Simulation summary

Formula & Space group & observed & Functional & Calculated bandgap energy [eV] \\
\hline
RbLi3U4S12 & No. 204 & - & DFT (r2SCAN) & 1.24 \\
tetragonal LaCu$_{2}$Sn$_{2}$ & I4/mmm & - & DFT (r2SCAN) & 0.00 \\
rhombohedral Gd$_{2}$GeAt$_{2}$ & R-3m & - & hybrid DFT (HSE06) & 0.53 \\
rhombohedral Mn$_{7}$F$_{16}$ & R-3 & - & r2SCAN+U & 1.18 \\
orthorhombic CaSn$_{2}$F$_{11}$ & Ibam & - & hybrid DFT (HSE06) & 4.48 \\
orthorhombic MgScHf$_{2}$N$_{4}$ & Imma & - & hybrid DFT (HSE06) & 0.00 \\
monoclinic LaBS$_{3}$O$_{12}$ & C2/c & - & hybrid DFT (HSE06) & 7.57 \\
tetragonal Rb$_{3}$PaF$_{8}$ & I4/mmm & - & hybrid DFT (HSE06) & 6.78 \\
Ca3AlSb3 & Pnma & band gap 0.65 eV & hybrid DFT (HSE06) & 0.76 \\
monoclinic PuHfBr$_{6}$ & C2/m & - & hybrid DFT (HSE06) & 0.32 \\
Nb12In3Ga & Pmmm & - & DFT (r2SCAN) & 0.00 \\
tetragonal Ba$_{2}$Au$_{4}$In$_{3}$Bi & P-4m2 & - & hybrid DFT (HSE06) & 0.00 \\
CaHfSe3 & P63/mmc & - & r2SCAN+rVV10 & 0.00 \\
monoclinic PdAgAu & C2/m & - & hybrid DFT (HSE06) & 0.00 \\
triclinic TlPdTc$_{2}$O$_{8}$ & P-1 & - & hybrid DFT (HSE06) & 1.36 \\
orthorhombic CrSn$_{2}$Se$_{4}$ & Pbam & - & hybrid DFT (HSE06) & 0.00 \\
rhombohedral NiAuS$_{2}$ & R-3m & - & DFT (r2SCAN) & 0.00 \\
tetragonal CuAu & I4$_{1}$/amd & - & hybrid DFT (HSE06) & 0.00 \\
orthorhombic KAgUTe$_{3}$ & Cmcm & - & hybrid DFT (HSE06) & 1.45 \\
Zr2FeAu & P4/mmm & - & DFT (r2SCAN) & 0.00 \\
C14H8Br6 & P-1 & - & hybrid DFT (HSE06) & 3.20 \\
monoclinic Tl$_{3}$AcU$_{2}$Te$_{6}$ & C2/m & - & hybrid DFT (HSE06) & 1.03 \\
Ruddlesden-Popper Sr$_{2}$SnO$_{4}$ & I4/mmm & Sr2SnO4 (Cmce): optical gap 4.6 eV (roughly, at an unstated temperature, by optical absorption) & hybrid DFT (HSE06) & 4.51 \\
Na2MnGaF7 & P3121 & - & r2SCAN+U & 3.52 \\
trigonal SrCd(SO$_{4}$)$_{2}$ & P-3 & - & DFT (r2SCAN) & 5.14 \\
orthorhombic Sr$_{7}$Ge$_{3}$N$_{2}$ & Cmmm & - & hybrid DFT (HSE06) & 0.00 \\
trigonal YSiBO$_{5}$ & P3$_{1}$21 & - & DFT (r2SCAN) & 5.63 \\
monoclinic Pd$_{3}$PtTe & C2/m & - & DFT (r2SCAN) & 0.00 \\
tetragonal Y$_{2}$ScZrO & P4/mmm & - & DFT (r2SCAN) & 0.00 \\
hexagonal Sc$_{3}$SnN$_{2}$ & P6$_{3}$/mmc & - & DFT (r2SCAN) & 0.00 \\
K2GeSe3 & C2/m & - & hybrid DFT (HSE06) & 2.25 \\
β-NaOH·4H$_{2}$O & - & - & hybrid DFT (HSE06) & 6.52 \\